Calculated properties

Crystal	Space group	Case	Method	Remark	Result	expt.
MgGa10O16	R3m	-	Boltzmann equation in r2SCAN	-	wave-like tunneling fraction of the lattice thermal conductivity at 300 K calculated with r2SCAN 7.67 %; ratio of κ_L in the most conductive direction to that in the least conductive at 300 K (Boltzmann transport, r²SCAN) 1.08; minimum principal component of κ_ph(300 K) from the BTE at the r²SCAN level 12.63 W/(m K); mean relative phonon linewidth at 300 K (r2SCAN) 1.7 %; BTE-calculated mean phonon thermal conductivity κ_ph at 300 K using the r²SCAN functional 12.96 W/(m K)	-
monoclinic Cu2GeS3	Cc	-	DD-r2SCANH with spin-orbit coupling	-	calculated E_gap 0.9 eV	band gap 1.59 eV (exciton photoluminescence)
Pt3Cu4Zn	Pmmm	-	DFT-r2SCAN	-	formation energy from the elements -0.3 eV per atom	-
double perovskite Ba2LuTaO6	-	-	HSE06, of the electrons alone, at long wavelengths	-	n 2.025; birefringence 0.000	-
tetragonal SrAu2O4	I4_1/a	-	DFT-r2SCAN	-	magnetic moment per atom 0.0 Bohr magnetons per atom	-
orthorhombic Y5Si4	Cmce	-	DFT-r2SCAN	the magnetic order is undecided	largest atomic magnetic moment 0.09 Bohr magnetons; saturation magnetic polarisation J_s 0.03 T; Fermi-level spin polarization magnitude 45 %	-
rhombohedral K4CdAs2	R-3m	-	DFT-r2SCAN	-	incompressibility 16 GPa	-
monoclinic CuIn2Se3I	Cm	-	DFT-r2SCAN	-	V/N 29 Å³ per atom	-
monoclinic LiCa3Si2N5	C2/c	-	DFT-r2SCAN	-	calculated E_g^dir 2.87 eV	-
cubic RhZn7	Fm-3m	-	DFT-r2SCAN	-	formation energy from the elements -0.2 eV per atom	-
Mn6RhPt	P4/mmm	-	r2SCAN, from the optical spectrum	-	Drude plasma frequency 3.68 eV	-
orthorhombic Li3La2Ni2	Cmmm	-	isotropic Eliashberg theory in r2SCAN	-	isotropic Eliashberg T_c (r2SCAN, SOC-corrected where applicable) 1.8 K	-
monoclinic Sc6AsS5	C2/m	-	DFT-r2SCAN	-	spectral width of the transparent region above the lowest plasmon frequency 0.00 eV; width of the photon-energy interval showing hyperbolic behaviour 0.00 eV; chroma 46; L* colour parameter 62.5; redness (a*) 26; CIE b* 38	-
YBCO-124 (Ba2YCu4O8)	-	-	DFT-r2SCAN	-	elastic shear modulus 51 GPa; modulus of elasticity in tension 133 GPa	-
SnV2O6	P42/mnm	temperature: 300, grain: 20	Boltzmann equation in r2SCAN	-	r2SCAN BTE mode-averaged phonon linewidth normalized by frequency at 300 K 3.45 %; wave-like tunneling fraction of the lattice thermal conductivity at 300 K from the Boltzmann transport equation with r2SCAN 12.55 %	-
Li4BaPd2	P42/mnm	(210) surface	DFT-r2SCAN	-	surface energy γ 0.6 J/m²	-